r2SCAN gives TaZn2Al (P4/mmm) a bulk modulus K of 145 GPa.

r2SCAN gives Ba2RhPd (R-3m) a bulk modulus K of 15 GPa.

r²SCAN+D4 gives KLa3NiPtTe3 (P-3m1) a bulk modulus K of 47 GPa.

r2SCAN predicts that NaSrTaSiO6 (F-43m) has a bulk modulus K of 223 GPa.

r2SCAN gives Mg3MoO6 (R-3) a bulk modulus K of 146 GPa.

r2SCAN gives Ba2Sc8Mg6Zr8PdC11 (R-3m) a bulk modulus K of 70 GPa.

r2SCAN predicts that Ir8Zn4GaSi3 (P1) has a bulk modulus K of 251 GPa.

r2SCAN gives Ti3O (P-31c) a bulk modulus K of 166 GPa.

PBEsol predicts that YbSc4O6 (Cmcm) has a bulk modulus K of 169 GPa.

r2SCAN gives Sr6GeAsN2 (Pmn21) a bulk modulus K of 47 GPa.

r2SCAN gives Ca3B2N4 (Pm-3m) a bulk modulus K of 89 GPa.

r2SCAN predicts that Cs2TiTeS2 (Cmcm) has a bulk modulus K of 23 GPa.

r²SCAN+U gives CsVO2 (P2_12_12_1) a bulk modulus K of 52 GPa.

r2SCAN gives PdAu2 (Immm) a bulk modulus K of 165 GPa.

r²SCAN+U predicts that Ti5W4O12(PO4)7 (P1) has a bulk modulus K of 61 GPa.

r2SCAN gives Zr5Ge4 (P4_12_12) a bulk modulus K of 132 GPa.

r2SCAN gives Fe7Co16BeSn7P (I4mm) a bulk modulus K of 184 GPa.

r2SCAN gives RbBiO3 (Fd-3m) a bulk modulus K of 92 GPa.

r2SCAN predicts that La3BiMgO4 (I4mm) has a bulk modulus K of 92 GPa.

r2SCAN gives LaPdGe2 (Cmcm) a bulk modulus K of 97 GPa.

r2SCAN predicts that V2Ni4Cu3 (C2/m) has a bulk modulus K of 201 GPa.

r²SCAN+rVV10 gives cherepanovite (RhAs) a bulk modulus K of 179 GPa.

r2SCAN predicts that BaThSc2PtGeN (P4/nmm) has a bulk modulus K of 62 GPa.

r2SCAN gives Mo6Zn3GaN2 (R32) a bulk modulus K of 243 GPa.

r²SCAN+rVV10 predicts that Al6AsP5 (Cm) has a bulk modulus K of 89 GPa.

r²SCAN+rVV10 predicts that CsSe3S3 (P-1) has a bulk modulus K of 13 GPa.

r²SCAN+rVV10 predicts that NaCaSb (P-62m) has a bulk modulus K of 36 GPa.

r2SCAN predicts that CaMg3O4 (P6_3/mmc) has a bulk modulus K of 149 GPa.

r²SCAN+rVV10 predicts that In25Se24 (C2/m) has a bulk modulus K of 20 GPa.

r²SCAN+U gives AgV2O6 (P-1) a bulk modulus K of 100 GPa.

r²SCAN+rVV10 gives Ga2S3 (P-3c1) a bulk modulus K of 21 GPa. Measurements on Ga2S3 (Cc) find a bulk modulus of 47 GPa (powder, high-pressure X-ray diffraction).

r²SCAN+rVV10 predicts that Mg22SnTe24 (Amm2) has a bulk modulus K of 35 GPa.